Simulation summary

Crystal; Symmetry; Case; Functional; Computed least direct gap [eV]; experiment
BeBr2; Ibam; -; r²SCAN0; 7.86; -
defect chalcopyrite Ga2HgSe4; I-4, no. 82; -; r²SCAN-L; 1.19; smallest direct gap = 1.95 eV (thiogallate, 300 K, optical)
BiTeI; P3m1, no. 156; based on the r²SCAN-rVV10 crystal structure; mBJ; 1.62; BiTeI (P-3m1): band gap = 0.38 eV
NaB3O5; P2_1/c, no. 14; -; rev-vdW-DF2; 5.15; -
empressite (AgTe); -; geometry optimized with r2SCAN; DD-r²SCANH; 0.77; band gap = 0.73 eV (orthorhombic)
zircon-type YPO4; -; -; BEEF-vdW; 6.11; optical gap = 8.55 eV (powder, 7 K, exciton peak in VUV luminescence excitation spectrum)
RbScSe2O6; P6_3mc, no. 186; geometry optimized with r2SCAN; QSGW; 8.71; optical gap = 4.9 eV (298 K, UV-vis diffuse reflectance)
Th3N4; R-3m, no. 166; -; vdW-DF-cx; 1.84; -
titanite (TiCaSiO5); C2/c, no. 15; -; AM05; 3.17; -
Ag2NbS8P2; Pnma, no. 62; geometry optimized with r2SCAN; HISS; 3.12; -
alpha-GeS; -; based on the r²SCAN-rVV10 crystal structure; an optimally tuned hybrid with spin-orbit coupling; 1.72; smallest direct gap = 1.7 eV (single crystal, 20 K, photoreflectance)
α-CuSCN; -; geometry optimized with r2SCAN; DD-RSH-CAM with spin-orbit coupling; 4.90; CuSCN (rhombohedral beta-CuSCN, R3m): smallest direct gap = 3.84 eV (film, UV-vis absorption)
rock-salt CaSe; Fm-3m, no. 225; based on the r²SCAN-rVV10 crystal structure; G0W0 from r²SCAN; 5.03; smallest direct gap = 4.9 eV
Sn3HgCs2S8; P2_12_12_1, no. 19; based on the r²SCAN-rVV10 crystal structure; HSE06 with spin-orbit coupling; 2.59; band gap = 2.72 eV (orthorhombic)
MnCu6La4S10; P-1, no. 2; geometry optimized with r2SCAN; PBE0; 3.19; -
orthorhombic Ru2Si3; -; -; revPBE+D3; 0.59; band gap = 0.84 eV (single crystal, photothermal deflection spectroscopy)
Nb3Se5Cl7; P2_1/m, no. 11; based on the r²SCAN-rVV10 crystal structure; G0W0 from r²SCAN; 2.29; band gap = 1.49 eV (monoclinic, 300 K)
Cd2SrSb2; P-3m1, no. 164; based on the r²SCAN-rVV10 crystal structure; HSE06 with spin-orbit coupling; 0.44; -
Mg10Si3O18H4; Pnn2, no. 34; -; B3LYP; 7.38; -
LiClO4; Pnma, no. 62; -; vdW-DF2; 5.23; -
rock-salt NaBr; Fm-3m, no. 225; -; LAK; 5.22; band gap = 7.1 eV
BaMnF4; Cmc21; -; B3LYP; 5.30; -
epsilon-FeSi; P2_13, no. 198; -; optB88-vdW; 0.20; smallest direct gap = 0.07 eV (cubic FeSi (B20), single crystal, 7 K, spectroscopic ellipsometry)
In2BaO4; P2_1/c, no. 14; geometry optimized with r2SCAN; HSE06; 2.71; band gap = 2.8 eV (monoclinic, powder, diffuse reflectance)
pyromorphite (Pb5P3O12Cl); -; -; PBE0; 5.58; -
YCd4O(BO3)3; Cm; -; r²SCANh; 3.71; -
chalcopyrite ZnGeAs2; I-42d; on the r2SCAN structure; G0W0 from r²SCAN, plus r²SCAN's shift by spin-orbit coupling; 0.95; band gap = 1.15 eV (chalcopyrite, at Γ)
RbBO2; R-3c; -; HSE06; 5.57; -
ZnTa2O6; P42/mnm; -; HSE06+D3; 4.59; ZnTa2O6 (Pbcn): band gap = 4.36 eV
farringtonite Mg3(PO4)2; P21/c; -; BEEF-vdW; 5.23; -
tetragonal MgH2; -; geometry optimized with r2SCAN; G0W0 from PBE; 6.82; -
rock-salt RbBr; -; based on the r²SCAN-rVV10 crystal structure; QSGW with the vertex; 7.63; band gap = 7.2 eV